DFT results

crystal & space group & functional & volume [Å³/atom] & expt. \\
\hline
orthorhombic CSi$_5$ & Amm2 & r2SCAN & 16.7 & - \\
rhombohedral SnSb$_2$Te$_4$ & R-3m & rVV10 & 34.1 & volume 31.94 Å³/atom (diffraction) \\
TaNb3S8 & Cmmm & r2SCAN & 20.4 & - \\
rhombohedral ZnPO$_3$ & R3 & PBE+D3 & 13.7 & - \\
rhombohedral ordered PbSe$_{0.5}$Te$_{0.5}$ & R-3m & PET-MAD-S 1.6 (machine-learned potential) & 32.4 & - \\
Al2PAs & Pmn21 & PET-OMAD-S (machine-learned potential) & 21.6 & - \\
tetragonal AuCuAl$_4$ & I422 & PET-OMAD-S (machine-learned potential) & 15.9 & - \\
monoclinic Ti$_3$Cr$_3$S & Cm & LDA & 13.2 & - \\
hexagonal Lu$_2$O$_3$ & - & MACE-MPA-0 (machine-learned potential) & 12.7 & Lu2O3 (I213): volume 13.94 Å³/atom (diffraction) \\
tetragonal ordered SrZr$_{0.5}$Ti$_{0.5}$O$_3$ & I4/m & PBE & 13.1 & - \\
monoclinic ordered Ba$_{1.75}$Sr$_{0.25}$ZnS$_3$ & Pm & PBE & 27.0 & - \\
monoclinic ordered MgBr$_{0.5}$Cl$_{1.5}$ & C2/m & PBE+D3(BJ) & 23.5 & - \\
cubic MgO & Fm-3m & rigid-ion Morse (force field) & 9.5 & volume 9.35 Å³/atom (300 K, diffraction) \\
cubic Si$_5$C$_3$ & P-43m & LDA & 12.4 & - \\
orthorhombic Sb$_2$Te$_3$ & Pnma & MACE-MPA-0+D3(BJ) (machine-learned potential) & 32.4 & Sb2Te3 (R-3m): volume 31.97 Å³/atom (302 K, diffraction) \\
orthorhombic BN & Fmm2 & LDA & 8.6 & BN (F-43m): volume 5.91 Å³/atom (diffraction) \\
SiGeN2O & P21 & SevenNet-l3i5 (machine-learned potential) & 13.1 & - \\
rhombohedral ordered Al$_{0.125}$In$_{0.375}$Ga$_{0.5}$As & R3m & MACE-MPA-0 (machine-learned potential) & 26.0 & - \\
monoclinic WMo$_2$S$_4$Se$_2$ & Cm & PBE+D3(BJ) & 18.1 & - \\
tetragonal La$_3$YO$_4$I$_4$ & I4mm & PBE+D3(BJ) & 25.2 & - \\
rhombohedral ordered Na$_{0.5}$Li$_{0.5}$Ta$_{0.5}$Nb$_{0.5}$O$_3$ & R3 & r2SCAN & 11.4 & - \\
trigonal AlBN$_2$ & P3m1 & PET-OMat-S (machine-learned potential) & 8.4 & - \\
orthorhombic Y$_2$Sc$_3$N$_5$ & Immm & MACE-MPA-0 (machine-learned potential) & 12.9 & - \\
orthorhombic ordered Sc$_{0.6}$In$_{0.4}$N & Immm & PET-MAD-S 1.6 (machine-learned potential) & 11.8 & - \\